DFT results

PBEsol run on HfNi2Si2 (#139), +1% uniaxial deformation along [001] finished: volume = 13 Å³ per atom
PBEsol run on Li4SrBi2 (#166) finished: volume = 24 Å³ per atom
vdW-DF3-opt2 run on Be6S5O (P31m) finished: hole mass (harmonic mean over directions) = 0.590 m_e, energy of mixing from BeO and BeS in the P63mc structure = 95.76 meV/atom
r2SCAN+rVV10 run on HgZn4S4Te (R3m) finished: formation energy = -0.7 eV per atom
WC run on sodium carbide (#71) finished: volume = 18 Å³ per atom [experimental value: volume = 18.05 Å³/atom (diffraction)]
PBEsol run on HfTi2O (#65) finished: volume = 14 Å³ per atom
PET-MAD-S 1.6 (machine-learned potential) run on rock-salt indium arsenide, -4.5% uniaxial deformation along [110] finished: volume = 23 Å³ per atom [experimental value: unstrained InAs (F-43m): volume = 27.79 Å³/atom (diffraction)]
HSEsol run on ScZn2 (Fd-3m) finished: density of states within about 0.4 eV of the Fermi level = 0.592 states/eV per atom
PET-OMAD-S (machine-learned potential) run on Zr3Ag3Cu2 (#189) finished: volume = 18 Å³ per atom
PBEsol run on Ca2ZnSnN (P4/mmm) finished: calculated band gap = 0.0 eV
r2SCAN+D3(BJ) run on ZrSnS4 (#10) finished: mean distance from the S site to its 3 nearest neighbours = 2.575 Å
PBEsol run on LaRuNiP2 (I-4m2) finished: formation energy = -1.0 eV per atom
LDA run on manganese aluminum boride MAB phase (#65), +1% (001) biaxial strain finished: net magnetic moment = 0.1 μB per atom
r2SCAN run on ScGe2 (Cmcm) (remark: without LO-TO splitting) finished: highest zone-center phonon frequency = 270 cm⁻¹
PBEsol run on Na4GaI2Cl3 (#8) finished: calculated band gap = 3.2 eV
GAM run on Cd2Zn3O5 (I-4m2) finished: volume = 15 Å³ per atom
TASK run on K2TaSBr5 (#107) (remark: doubtful) finished: hole mass (harmonic mean over directions) = 1.348 m_e
r2SCAN run on Co3Cu (#71) finished: net magnetic moment = 1.4 μB per atom
HSE06 run on Ba2SrCa (#216) finished: density of states within about 0.2 eV of the Fermi level = 1.210 states/eV per atom, shear modulus (Hill average) = 6.93 GPa, Young's modulus (Hill average) = 17.15 GPa, elastic constant C11 = 14.40 GPa, elastic constant C12 = 9.14 GPa, elastic constant C44 = 12.94 GPa
PET-MAD-S 1.6+D3(BJ) (machine-learned potential) run on LiCd2InTe2Se2 (Fmm2) finished: transverse speed of sound in a polycrystal = 1.652 km/s, elastic Debye temperature = 177.4 K
G0W0+BSE run on wolframite indium niobate finished: binding energy of the lowest direct exciton = 0.769 eV, energy of the lowest bright exciton = 4.279 eV, refractive index at 589 nm with excitons = 2.260
BEEF-vdW run on LiO (P-62m) finished: volume = 8 Å³ per atom [experimental value: LiO (P63/mmc): volume = 8.37 Å³/atom (diffraction)]
PBEsol run on FeRu3Ga12 (Amm2) finished: shear modulus (Hill average) = 69.47 GPa, Young's modulus (Hill average) = 174.9 GPa, highest zone-centre vibration of the computed cell = 328.2 cm⁻¹, energy of mixing from FeGa3 and RuGa3 in the P42/mnm structure = 4.478 meV/atom, Poisson's ratio (Hill average) = 0.259, longitudinal speed of sound in a polycrystal = 5.388 km/s
PBEsol+U run on LiNbO3-type ZnSnO3 (R3c) finished: volume = 11 Å³ per atom